According to r2SCAN+SOC, cubic BaSnS3 (Pm-3m) (P = 12 GPa) has a computed electronic band gap of 0.00 eV.
According to r2SCAN+D3(BJ), monoclinic C12H12S4 (P21/c) has a cell volume per atom of 10.0 Å3/atom. In the lab, C12H12S4 (P21/c) shows a volume of 10.66 Å³/atom (296 K, diffraction).
At the DFT (PBEsol) level, cubic Zn3PbTe4 (P-43m) (remark: without LO-TO splitting) shows a highest Γ-point phonon frequency of 167 cm^-1.
At the DFT (PBEsol) level, Ge5Se3Te2 (C2/m) (at 1.5 GPa) shows a cell volume per atom of 22.6 Å3/atom.
At the WC level, cubic Fe6PtPd (Fm-3m) (uniaxial [001] strain of +1%) shows a cell volume per atom of 12.5 Å3/atom.
According to HSE06+D3(BJ), monoclinic C6H4S4 (P21/c) (P = 3 GPa) has a computed lowest direct bandgap of 1.868 eV.
According to HSE06 hybrid DFT, Sc3Ir2Mg3 (P-62m) has a computed electronic band gap of 0.00 eV.
At the SevenNet-l3i5 (machine-learned potential) level, ZrCo3 (Pm-3m) (on the lattice of ZrIr3) shows a Voigt–Reuss–Hill shear modulus of 19.32 GPa, a Hill Young's modulus EH of 52.75 GPa, a C11 of 79.82 GPa, a C12 of 58.05 GPa, a C44 of 28.35 GPa and an isotropic Poisson ratio (VRH) of 0.365.
According to HSE06+D3, monoclinic C6H6N2O4S (Cc) (+1.5% shear deformation between [001] and [010]) has a computed electronic band gap of 3.92 eV.
According to r2SCAN meta-GGA, monoclinic Al2Ti2O7 (C2/c) (P = 12 GPa) has a longest O–neighbour distance in the first coordination sphere of 1.935 Å and a relative change in volume ΔV/V0 of -12.80 %.
According to HLE16, anti-Ruddlesden–Popper Ca4Bi2O (+1.2% shear deformation between [001] and [100]) has a hole effective mass (harmonic mean over directions) of 0.254 m₀.
According to DFT (PBEsol), Th3P4-type Sm3S4 has a mass per unit volume of 6.525 g/cm^3, an average nearest-neighbor distance of 2.828 Å, an a-axis length of 8.386 Å and a mean bond length between the Sm site and its 8 nearest neighbours of 2.904 Å. When it is measured, the density is 6.14 g/cm³ and a = 8.546 Å (Th3P4 type, slightly off-stoichiometric, largest-lattice-constant samples).
According to WC, ThCr2Si2-type BaRh2As2 (I4/mmm) (+2% uniaxial strain along [001]) has a density of states N(E) averaged over approximately EF ± 0.2 eV of 0.642 states/eV per atom, a strain energy of 1.466 meV/atom and a tension-positive uniaxial stress of 1.260 GPa.
At the DFT-LDA level, monoclinic C8H2Cl4O4 (C2/m) (P = 3 GPa) (remark: doubtful) shows an electron effective mass m* of 1.96 m₀.
At the DFT (PBEsol) level, rhombohedral H6VO3F3 (R3m) shows a mass per unit volume of 2.201 g/cm^3 and an average nearest-neighbor distance of 1.202 Å.
According to r2SCAN meta-GGA, tetragonal AgCu (P4/mmm) has a cell volume per atom of 14.5 Å3/atom.
According to DFT (PBEsol), cubic Pd7Sn (Fm-3m) has a density of states N(E) averaged over approximately EF ± 0.2 eV of 1.190 states/eV per atom.
According to r2SCAN meta-GGA, orthorhombic YScTi2V2Ir4 (C222) has a longest V–neighbour distance in the first coordination sphere of 2.479 Å.
At the DFT (PBEsol) level, tetragonal Ta2Ni3 (P4/nmm) (+0.5% biaxial strain parallel to (001)) shows a cell volume per atom of 13.4 Å3/atom.
According to r2SCAN meta-GGA, monoclinic Sr2HfIrO6 (C2/m) has a formation enthalpy of -2.74 eV per atom.
At the r2SCAN meta-GGA level, tetragonal Sc4BiS3 (I4/mmm) (uniaxial [110] strain of -1%) shows an a-axis length of 5.471 Å, a unit cell dimension c of 10.85 Å, a mass per unit volume of 4.963 g/cm^3, an average nearest-neighbor distance of 2.639 Å, a shortest bond length from Bi to its first coordination sphere of 2.735 Å and a longest Bi–neighbour distance in the first coordination sphere of 2.911 Å.
At the r2SCAN+rVV10 level, orthorhombic Ta2O5 (Cmmm) (+1.8% shear deformation between [001] and [100]) shows a computed electronic band gap of 2.66 eV. Measurements on Ta2O5 (phase not stated) find a band gap of 4.0 eV (n-type).
According to r2SCAN meta-GGA, trigonal TiWAl10 (P312) (+1% biaxial strain parallel to (0001)) (remark: doubtful) has a cell volume per atom of 15.7 Å3/atom.
According to DFT-LDA, HgZn2S2Se (P3m1) (remark: doubtful: so small a gap may close between the k-points) has a computed electronic band gap of 0.02 eV.
At the r2SCAN meta-GGA level, tetragonal Rh4IrPtAl6 (P4/mmm) shows a density of states N(E) averaged over approximately EF ± 0.4 eV of 0.287 states/eV per atom.
At the SevenNet-l3i5 (machine-learned potential) level, tetragonal TiVO4 (I-4m2) shows a C11 of 155.0 GPa, a C12 of 235.1 GPa, a C13 of 113.2 GPa, a C33 of 161.5 GPa and a C44 of 36.27 GPa.
At the r2SCAN+rVV10 level, monoclinic SbPTe3 (C2/m) (remark: doubtful: it includes the strain energy of another functional's geometry) shows a formation enthalpy of 0.05 eV per atom.
At the r2SCAN meta-GGA level, rhombohedral BaScAl2O6 (R-3) shows a density of states N(E) averaged over approximately EF ± 0.2 eV of 0.923 states/eV per atom.
According to DFT-LDA, cubic ZrAu2Al (Fm-3m) has a cell volume per atom of 17.3 Å3/atom.
According to DFT-LDA, AsNO (I212121) (on the lattice of PNO) has a computed lowest direct bandgap of 3.009 eV.
According to r2SCAN-L, triclinic C13H12N2O2 (P-1) (P = 3 GPa) has a computed electronic band gap of 2.11 eV.
According to r2SCAN meta-GGA, tetragonal Zr5FeZn4 (P4/mmm) has a cell volume per atom of 18.0 Å3/atom.